Calculated properties

With DFT (r2SCAN), we obtain for NaBrO3 (P2_13, No. 198) a compression modulus of 33 GPa. In experiments on NaBrO3 (P213), the bulk modulus is 30.8 GPa (298 K, adiabatic).
With RPBE, we obtain for Ce3Pd3Bi4 (I-43d, No. 220) a lattice constant a of 10.165 Å. Experiment gives it a = 10.052 Å (X-ray diffraction).
Calculations on orthorhombic SiSe2 (Ibam, No. 72) with HSE06+D3 yield a lattice constant a of 5.712 Å, a b-axis length of 9.527 Å and a c of 5.791 Å. In the lab, it shows a = 6.003 Å (quoted from Pearson's Handbook, on the paper's own axes).
Calculations on Heusler Ni2HfAl (Fm-3m, No. 225) with PBE+D3 yield a heat of formation of -0.64 eV per atom. Experimentally, it has a formation enthalpy of -0.6032 eV/atom (high-temperature direct synthesis calorimetry).
Calculations on OsO4 (C2/c, No. 15) with r²SCAN0 yield a calculated band gap Eg of 5.97 eV.
Calculations on orthorhombic PtGe with LAK yield a heat of formation of -0.41 eV per atom. In the lab, PtGe (Pnma) shows a formation enthalpy of -90.79 kJ/mol (direct synthesis calorimetry).
With DFT (PBE), we obtain for K2Zn(CN)4 (Fd-3m, No. 227) a lattice constant a of 12.688 Å. Experimentally, K2Zn(CN)4 (Fd-3m) has a = 12.54 Å (spinel).
Calculations on 2H-SnS2 (P-3m1) with r²SCANh (remark: of the electrons alone, at long wavelengths) yield a refractive index of 2.41 and a n_max − n_min of 0.594. In the lab, it shows a refractive index of 2.85 (at 589 nm, middle principal value) and a size of the birefringence of 0.69 (CdI2 type, single crystal, at 690 nm).
Calculations on B2 RuGa (Pm-3m, No. 221) with DFT (PBEsol) yield a total magnetic moment per atom of 0.00 Bohr magnetons per atom.
Calculations on CaZnOS (P6_3mc, No. 186) (r2SCAN-optimized structure) with r²SCAN with spin-orbit coupling yield a calculated smallest direct gap of 3.37 eV. As measured, it has a band gap of 3.7 eV (experimental value quoted from Sambrook et al. 2007).
Calculations on perovskite KMgF3 (Pm-3m, No. 221) with DFT (PBE) yield a heat of formation of -3.27 eV per atom.
Calculations on LaCuOS (P4/nmm, No. 129) with vdW-DF3-opt2 yield a heat of formation of -2.19 eV per atom.
Calculations on Er-211 (BaEr2CuO5) with RPBE (remark: 4f moments left out) yield a Cu spin moment of 0.55 μB.
Calculations on fcc YH2 with HSE06+D3 yield a lattice constant a of 5.120 Å. As measured, it has a = 5.205 Å (CaF2 type).
Calculations on Na7Co2O6 (C2/c, No. 15) with revPBE yield a lattice constant a of 15.117 Å, a b-axis length of 5.904 Å, a c of 10.691 Å and an angle between the a and c axes of 104.67 deg.
Calculations on orthorhombic SiS2 (Ibam) with revPBE+D3 yield a lattice constant a of 5.197 Å, a b-axis length of 9.384 Å and a c of 5.485 Å. Experimentally, it has a = 5.564 Å (structure determination, on the paper's own axes).
Calculations on manganosite (MnO) with B3LYP yield a TO phonon wavenumber at the Brillouin zone centre of 220 cm⁻¹. When it is measured, the zone-centre TO phonon is 262 cm⁻¹ (rocksalt, 298 K, IR reflectance).
With r²SCAN+D4, we obtain for cubic perovskite KNiF3 a heat of formation of -2.65 eV per atom.
Calculations on BiTeCl (P6_3mc, No. 186) with DFT (PBEsol) yield a lattice constant a of 4.229 Å and a c of 12.697 Å. As measured, it has a = 4.245, c = 12.399 Å (hexagonal layered low-pressure phase, single crystal, single-crystal XRD).
With HSE06+D3, we obtain for Re2O7 (P2_12_12_1, No. 19) (remark: D3 may have made this false) a volume of 14.3 Å³ per atom. As measured, it has a volume of 14.38 Å³/atom (diffraction).
Calculations on pyrite-type RuO2 with BLYP yield a compression modulus of 255 GPa. In experiments on it, the bulk modulus is 399 GPa (cubic Pa-3).
Calculations on AuCl3 (P2_1/c, No. 14) with B3LYP (remark: it relaxed far from the starting structure) yield a calculated smallest direct gap of 3.13 eV.
With r²SCAN+rVV10, we obtain for Tl3AsSe3 (R3m, No. 160) an orientation-averaged shear modulus G of 7.67 GPa, an effective isotropic Young modulus Y of 20.9 GPa, a Poisson's ratio of a randomly oriented polycrystal of 0.360, an elastic stiffness c11 of 34.1 GPa, an elastic stiffness c12 of 18.3 GPa and an elastic stiffness c13 of 21.1 GPa. In the lab, it shows a C11 of 33.9 GPa (acoustic velocity).
Calculations on LBO (LiB3O5) (Pna2_1, No. 33) with rev-vdW-DF2 yield a volume of 9.0 Å³ per atom. Experimentally, it has a volume of 8.95 Å³/atom (223 K, diffraction).